## tetragonal C12H36Br2P4Tc (I-42m), under an applied pressure of 1 GPa
HSE06 hybrid DFT results
magnetic moment per atom: 0.02 μB/atom

## tetragonal PbFe7 (I4/mmm)
r2SCAN+SOC results
magnetic moment per atom: 2.26 μB/atom

## L10 NiCo (P4/mmm), relaxed from Cmmm
MS1 results
magnetic moment per atom: 1.23 μB/atom
experimental value: Co0.5Ni0.5 (alloy, Fm-3m): saturation moment per atom 1.14 μB

## monoclinic In4Gd (P2_1/m)
DFT (PBEsol) results
magnetic moment per atom: 1.42 μB/atom

## orthorhombic NiPd2Fe8Mn (Pmm2)
r2SCAN meta-GGA results
magnetic moment per atom: 2.25 μB/atom

## U2Ir2Ga (P4/mbm)
DFT-LDA results
magnetic moment per atom: 0.02 μB/atom

## orthorhombic Pb2IrU (Immm)
DFT (PBEsol) results
magnetic moment per atom: 0.45 μB/atom

## tetragonal AgNiPt4 (P4/mmm), antiferromagnetic order between adjacent (001) planes
r2SCAN meta-GGA results
magnetic moment per atom: 0.00 μB/atom

## tetragonal Zn3FeY4 (P4/mmm)
PBEsol+SOC results
magnetic moment per atom: 0.12 μB/atom

## tetragonal Ga2CdCoSr (P4/mmm), using the SrCoZnGa2 cell parameters
DFT (PBEsol) results
magnetic moment per atom: 0.00 μB/atom

## hexagonal PbMn3Ge2 (P6/mmm)
WC results
magnetic moment per atom: 0.95 μB/atom

## MnCoPd2Ni8 (I4mm)
r2SCAN meta-GGA results
magnetic moment per atom: 1.00 μB/atom

## tetragonal Sn2Cr5V (P-4m2), using the VMo5Sn2 cell parameters
r2SCAN meta-GGA results
remark: doubtful
magnetic moment per atom: 0.43 μB/atom

## tetragonal Tl2NiNaF6 (I4/mmm)
r2SCAN meta-GGA results
magnetic moment per atom: 0.10 μB/atom

## PbCoS2 (P4/nmm), spins ferromagnetic
r2SCAN meta-GGA results
remark: doubtful
magnetic moment per atom: 0.39 μB/atom

## monoclinic C4H8CuN2O4 (P2_1/c), under an applied pressure of 2 GPa
r2SCAN+rVV10 results
magnetic moment per atom: 0.05 μB/atom

## hexagonal SnFe3 (P6_3/mmc), parallel spins
AM05 results
magnetic moment per atom: 1.65 μB/atom
experimental value: SnFe3 (P63/mmc): net moment 1.7 μB/atom (at 2 K, by SQUID magnetometry, on a single crystal)

## orthorhombic TbOF (Cmme), using the ErOF cell parameters
r2SCAN meta-GGA results
magnetic moment per atom: 0.00 μB/atom

## monoclinic NiCoFe5 (Cm), -4.5% biaxial strain parallel to (100), zero out-of-plane strain
DFT (PBEsol) results
magnetic moment per atom: 1.96 μB/atom

## trigonal IrMo2O6 (P-3m1)
OFR2 results
remark: not the ground state
magnetic moment per atom: 0.43 μB/atom

## cubic Pt3Co (Pm-3m), ε_biax = +2% in the (110) plane
PBEsol+SOC results
magnetic moment per atom: 0.69 μB/atom
experimental value: unstrained Co0.25Pt0.75 (Pm-3m): saturation moment per atom 0.7 μB

## trigonal Co4Cu5Pt (P3m1)
r2SCAN meta-GGA results
magnetic moment per atom: 0.70 μB/atom

## tetragonal Al5NiTaTi (P4/mmm)
AM05+SOC results
magnetic moment per atom: 0.11 μB/atom

## tetragonal CuMn4Hf5 (P4/mmm)
WC results
magnetic moment per atom: 0.17 μB/atom